Calculated properties

HSE06+D3 gives InSbS3 (Pnma) a formation energy from the elements of -0.5 eV/atom.

r2SCAN predicts that Zr3Cu3O (No. 227) has a formation energy from the elements of -0.9 eV/atom.

r2SCAN+D4 gives TaBSe (No. 166) a formation energy from the elements of -0.9 eV/atom.

r2SCAN gives La2IrO6 (P212121) a formation energy from the elements of -2.5 eV/atom.

r2SCAN+rVV10 gives Sb(N3)3 (P-1) a formation energy from the elements of 0.6 eV/atom.

r2SCAN+rVV10 gives WC-type MoP a formation energy from the elements of -0.7 eV/atom.

r2SCAN+rVV10 gives NaYSe2 (No. 166) a formation energy from the elements of -2.0 eV/atom.

r2SCAN predicts that Cu3Au2 (I4/mmm) has a formation energy from the elements of 0.0 eV/atom.

r2SCAN gives Ca2Rh4PtB4 (No. 69) a formation energy from the elements of -0.7 eV/atom.

Experimentally, BaCrO4 (Pnma) has a formation enthalpy of -1426 kJ/mol (orthorhombic). r2SCAN gives barite-type BaCrO4 a formation energy from the elements of -2.6 eV/atom.

r2SCAN gives Bi13O20 (I23) a formation energy from the elements of -1.2 eV/atom.

r2SCAN+rVV10 predicts that CaGa2I6 (R3) has a formation energy from the elements of -1.0 eV/atom.

r2SCAN predicts that La8Ge5S (No. 82) has a formation energy from the elements of -1.1 eV/atom.

LDA predicts that Zr6O2N (Pnnm) has a formation energy from the elements of -1.9 eV/atom.

Experiment gives Li2MnO3 (C2/m) a formation enthalpy of -1230 kJ/mol (powder, quoted experimental value). r2SCAN gives layered Li2MnO3 (C2/m) a formation energy from the elements of -2.3 eV/atom.

r2SCAN predicts that PbZrO4 (No. 18) has a formation energy from the elements of -2.3 eV/atom.